Formula, Symmetry, experiment, Functional, Remark, Average volume per atom [A^3/atom]
Ni2Si, Pmmn, Ni2Si (P63/mmc): volume 10.51 Å³/atom (diffraction), MACE-MPA-0 (machine-learned potential), -, 11.1
triclinic CoPt2Cu4, P1, -, MACE-MPA-0 (machine-learned potential), -, 13.1
trigonal Cs2PtF6, P-3m1, -, PET-MAD-S 1.6 (machine-learned potential), -, 18.7
mu-phase Ta7Fe6, -, -, r2SCAN meta-GGA, doubtful, 14.8
W2Pd, P4/nmm, -, r2SCAN meta-GGA, -, 15.5
tetragonal PdPtNi2Sn4, P4mm, -, r2SCAN meta-GGA, -, 18.1
orthorhombic Sc4InGa, Amm2, -, MACE-MPA-0 (machine-learned potential), -, 22.1
Ba2TaO4, I4/mmm, -, DFT (PBEsol), -, 15.7